compound & symmetry & system & functional & result & observed \\
\hline
Hf3Ti2N5 & C2/m & (100) surface, 13.6 Å film & PET-MAD-S 1.6 (machine-learned potential) & surface energy per unit area 2.78 J/m^2 & - \\
tetradymite (Bi2Te2S) & R-3m & sheet, 2 layers & r²SCAN & theoretical E_g 0.90 eV & bulk Bi2Te2S (R-3m): band gap 0.22 eV (polycrystal, from the Seebeck coefficient against temperature) \\
SnSiGe2 & I-42d & - & PBE+D3 & theoretical E_g^dir 0.413 eV & - \\
Al2B2PN3 & P-6m2 & - & rVV10 & heat of formation 0.86 eV/atom & - \\
FeCo2Sn3 & Pmma & substitutional Ge impurity at the Sn site (Ge_{Sn}) (next to 2 Co and 4 Fe), Ge doping level: 16.7% & PBE & DOS within ~0.4 eV of E_F 0.855 states/eV per atom; spin polarization near the Fermi level -24.36 %; net spin magnetic moment per cell 2.765 μ_B; largest atomic spin magnetic moment 1.606 μ_B & - \\
PbCdSnTe2Se & Cm & - & PBE & theoretical E_g 0.00 eV & - \\
(110) MnFe2Co surface & P4mm & 3.9 Å thick layer & PBEsol & DOS within ~0.2 eV of E_F 1.194 states/eV per atom; spin polarization near the Fermi level -41.62 %; largest atomic spin magnetic moment 3.519 μ_B & - \\
(100) SrCdSbF surface & P4/nmm & 6.6 Å thick layer & PET-MAD-S 1.6 (machine-learned potential) & surface energy per unit area 0.63 J/m^2 & - \\
(010) In2Hf2O7 surface & C2/m & 4.5 Å thick layer & HSE06@PBE & theoretical E_g 4.12 eV & - \\
ZrTiSnSe6 & Cm & atomically thin sheet, 2L & LDA & theoretical E_g 0.00 eV & - \\
(110) anatase titania surface & - & 6.7 Å thick layer & r2SCAN+rVV10 & surface energy per unit area 1.68 J/m^2 & TiO2 (anatase, I41/amd): mean surface energy 0.7 J/m² \\
arsenic & - & (11-20) thin film, approx. thickness 10 Å, P instead of the outermost As & HSE06 & theoretical E_g 0.00 eV & - \\
HfZrSe2Te2 & P2/m & sheet, 2 layers & PBE+D3(BJ) & WF 4.91 eV & - \\
Janus SnSSe & P3m1 & atomically thin sheet, 1L & LDA & theoretical E_g 0.78 eV & SnSSe (alloy, P-3m1): band gap 1.59 eV (nanostructure, diffuse reflectance) \\
copper diphosphide & P21/c & - & r²SCAN & theoretical largest spacing between adjacent energy levels near the Fermi level 1.011 eV; theoretical energy separation between the highest filled and lowest empty states 1.011 eV & band gap 1.55 eV (optical absorption edge at room temperature) \\
(001) rock-salt indium(III) nitride surface & - & 11.6 Å thick layer & PBEsol & WF 4.32 eV & - \\